Computed values

ScNaF<sub>3</sub> in Cmcm, orthorhombic was studied in r2SCAN+rVV10, where its net magnetic moment equals 0.00 μB per atom. Within r2SCAN+D4, ScCl<sub>3</sub> in R-3, rhombohedral is found to have a volume of 26.1 Å³ per atom. As measured, it has a volume of 26.11 Å³/atom (293 K, diffraction). Pd<sub>2</sub>Li<sub>3</sub>H<sub>2</sub>F in I4/mmm, tetragonal was studied in r2SCAN meta-GGA, where its calculated band gap equals 0.00 eV. FeBiO<sub>3</sub> in Cc, monoclinic was studied in r2SCAN meta-GGA, where its calculated band gap equals 1.86 eV. Within HSE06 hybrid DFT, Cs4ZnSbCl3 in Pmn21 is found to have a calculated band gap of 1.18 eV. Within r2SCAN meta-GGA, ZrS in P6<sub>3</sub>/mmc, hexagonal is found to have a net magnetic moment of 0.00 μB per atom. ScPt2Ga in P63/mmc was studied in r2SCAN meta-GGA, where its net magnetic moment equals 0.00 μB per atom. Bi<sub>2</sub>SiO<sub>5</sub> in Cmcm, orthorhombic was studied in r2SCAN meta-GGA, where its formation energy equals -1.98 eV per atom. Within r2SCAN meta-GGA, Sr<sub>3</sub>RbSbO<sub>6</sub> in R-3c, rhombohedral is found to have a calculated least direct gap of 3.40 eV. BaC2 in R-3m was studied in r2SCAN+rVV10, where its volume equals 23.5 Å³ per atom. KSbS2 in C2/c was studied in r2SCAN+rVV10, where its lowest optical vibration at Γ equals 52 cm⁻¹ and its highest vibration at Γ, with the longitudinal shift equals 346 cm⁻¹. alpha-BiLi was studied in r2SCAN meta-GGA, where its formation energy equals -0.41 eV per atom. NiTaAs<sub>2</sub> in Pnma, orthorhombic was studied in r2SCAN meta-GGA, where its volume equals 16.1 Å³ per atom. Ag<sub>4</sub>SrSb<sub>2</sub> in R-3m, rhombohedral (compare: mixture) was studied in RPBE, where its volume in RPBE equals 25.10 Å³ per atom and its formation energy in RPBE equals -0.311 eV per atom. In experiments on Ag4SrSb2 (R-3m), the volume is 23.19 Å³/atom (295 K, diffraction). AsSeI in P21/c was studied in r2SCAN+D4, where its density equals 5.03 g/cm³ and its energy above competing phases equals -17 meV/atom. Mn<sub>2</sub>KAsS in I4mm, tetragonal was studied in r2SCAN meta-GGA, where its largest atomic moment equals 3.90 μB, its magnetisation equals 0.00 T and its lead of parallel spins over the best other order equals -498 meV per magnetic atom. Within r2SCAN+rVV10, PdSeBr<sub>2</sub> in P-1, triclinic is found to have a formation energy of -0.34 eV per atom. BaSi<sub>2</sub>B<sub>2</sub>O<sub>8</sub> in P-3, trigonal was studied in r2SCAN meta-GGA, where its electronic permittivity equals 2.65, its lowest optical vibration equals 70 cm⁻¹, its highest vibration at Γ, with the longitudinal shift equals 1430 cm⁻¹ and its polar coupling factor 1/ε∞ − 1/ε0 equals 0.252. Within r2SCAN meta-GGA, ZnMgO<sub>2</sub> in R-3m, rhombohedral is found to have a hole mass in the heaviest direction of 33.857 mₑ and a holes' distance to the next band at their edge of 0.00 eV. Within r2SCAN+rVV10, TaCuRb<sub>2</sub>S<sub>4</sub> in Fddd, orthorhombic is found to have a volume of 27.3 Å³ per atom. In the lab, it shows a volume of 28.19 Å³/atom (diffraction). Within r2SCAN meta-GGA, ZnPtNbLi in F-43m, cubic is found to have a formation energy of -0.52 eV per atom. Zn<sub>2</sub>LiBO<sub>4</sub> in Pmc2<sub>1</sub>, orthorhombic was studied in r2SCAN meta-GGA, where its density-of-states mass of the electrons equals 0.40 mₑ, its electron mass in the lightest direction equals 0.39 mₑ, its electron mass in the heaviest direction equals 0.41 mₑ, its electrons' distance to the next band at their edge equals 2.00 eV, its density-of-states mass of the holes equals 2.63 mₑ and its hole mass in the lightest direction equals 2.10 mₑ. Within r2SCAN+rVV10, PdLaH<sub>4</sub> in P-6, hexagonal is found to have a volume of 12.0 Å³ per atom. Within r2SCAN+rVV10, IrKTe<sub>2</sub> in R-3m, rhombohedral is found to have a density of 7.31 g/cm³, an energy above competing phases of 44 meV/atom and a cohesive energy of 4.00 eV/atom.